With DFT-r2SCAN, we obtain for GeO2 in Ima2 a lattice parameter along the a axis of 10.90 angstrom, a lattice parameter b of 8.323 angstrom and a lattice parameter c of 5.085 angstrom.
With DFT (LDA), we obtain for the point defect Cu_Zn (6-fold site) in NiZn2O4 in Imma, #74 (1 in every 8 substituted) an electronic density of states near the Fermi level (within about 0.4 eV) of 0.416 states/eV per atom.
Calculations on a neutral Cr vacancy (site 3 of 3) in V3Cr5 in Cmmm (32-atom cell) with DFT-PBEsol yield an electronic density of states near the Fermi level (within about 0.4 eV) of 0.875 states/eV per atom.
Calculations on the point defect S_Se (3-fold site) in a sheet of hafnium triselenide (1 in every 48 substituted) with DFT-HSE06 yield a calculated largest gap near E_F of 1.294 eV and a calculated electronic gap between occupied and empty levels of 1.294 eV.
Calculations on the point defect Mn_Ni in PdCo2NiGe2 in P3m1, #156 (1 in every 6 substituted) with optB88-vdW yield an electronic density of states near the Fermi level (within about 0.4 eV) of 0.800 states/eV per atom, a DOS spin polarization near E_F of -10.47 % and a largest local spin magnetic moment μ_spin of 2.312 μB.
Calculations on a film, in (10-10) orientation, of Sc2InN (≈14-Å-thick layer, indices in the ordered crystal's lattice basis) with DFT (LDA) yield an electronic density of states near the Fermi level (within about 0.2 eV) of 0.692 states/eV per atom.
Calculations on ordered Mg0.5Zn0.5SiSbAs in C2, #5 with DFT-HSE06 yield a density ρ of 4.379 g cm⁻³, a mean nearest-neighbour distance of 2.480 angstrom, a lattice parameter along the a axis of 8.414 angstrom, a lattice parameter b of 11.42 angstrom, a lattice parameter c of 5.923 angstrom and a ∠(a, c) of the conventional cell of 134.1 deg.
With DFT-r2SCAN, we obtain for the point defect Rh_Zr in ordered Zr0.5Ti0.5Se2 in P2/m, #10 (1 in every 4 substituted) (remark: doubtful: it includes the strain energy of another functional's geometry) a ΔE_sub of 3.7 eV.
Calculations on the point defect V_Se^0 (site 1 of 4) in TiSn2TaSe8 in C2/m, #12 (24 atoms/cell) with r2SCAN+D3(BJ) yield an electronic density of states near the Fermi level (within about 0.4 eV) of 0.357 states/eV per atom.
With DFT-r2SCAN, we obtain for a Hf2VPt(110) slab in P4/mmm, #123 (thickness t = 9.2 Å) a total magnetic moment per atom of 0.6 μ_B/atom.
Calculations on a TiIrO4(110) slab in I4_1md, #109 (thickness t = 6.9 Å) with DFT-r2SCAN yield an electronic density of states near the Fermi level (within about 0.2 eV) of 0.581 states/eV per atom.
Calculations on Cs2WOBr2Cl3 in Fmm2 with DFT-r2SCAN yield an alloy formation enthalpy from the I4mm parent compounds Cs2WOBr5 and Cs2WOCl5 of 0.978 meV atom⁻¹.
With DFT-r2SCAN, we obtain for a VPd2Ag(110) slab in P4/mmm, #123 (thickness t = 9.8 Å) an electronic density of states near the Fermi level (within about 0.2 eV) of 0.783 states/eV per atom.
Calculations on ZrRuAl in P31m, #157 with HSE12 yield an electronic density of states near the Fermi level (within about 0.4 eV) of 0.507 states/eV per atom.
With DFT-HSE06, we obtain for a Mg3Ir2PtIn3(10-10) slab in P-62m, #189 (thickness t = 13.2 Å) a calculated VBM–CBM gap of 0.0 eV.
With DFT-HSE06, we obtain for the point defect Nb_Ti (12-fold site) in Ti4Ga2AlGe5 in C2, #5 (1 in every 16 substituted) a ΔE_sub of 0.1 eV.
With DFT-PBEsol, we obtain for a ZrVAg(110) slab in P4/nmm, #129 (thickness t = 8.6 Å) a calculated VBM–CBM gap of 0.0 eV.
Calculations on a (101) slab of paratellurite (tellurium(IV) oxide) (thickness t = 8.1 Å) with WC yield an electron affinity (EA) of 3.5 eV.
As measured, bulk SrBiO2Cl (Cmcm) has a band gap of 3.5 eV (powder). Calculations on a SrBiO2Cl(010) slab in P2_1/m, #11 (thickness t = 8.4 Å) with HSEsol yield a calculated minimum direct band gap of 4.369 eV.
With DFT-r2SCAN, we obtain for an AuGaSe2(010) slab in Pna2_1, #33 (thickness t = 8.5 Å) a calculated VBM–CBM gap of 2.2 eV.
With PET-OMAD-S (machine-learned potential), we obtain for Ta8W in I4/mmm a bulk elastic modulus of 183 GPa.
Calculations on a Pt2Au3(10-11) slab in R-3m, #166 (thickness t = 4.9 Å) with DFT-PBEsol yield a surface energy of 1.5 J m⁻².
Calculations on the point defect Sn_Al in purple plague (gold dialuminide) in Fm-3m, #225 (1 in every 16 substituted) with PBEsol+D3 yield a ΔE_sub of 0.6 eV.
With DFT-PBEsol, we obtain for AlIn2Si3C3N3 in P31m, #157 a total (electronic + ionic) dielectric constant of 11.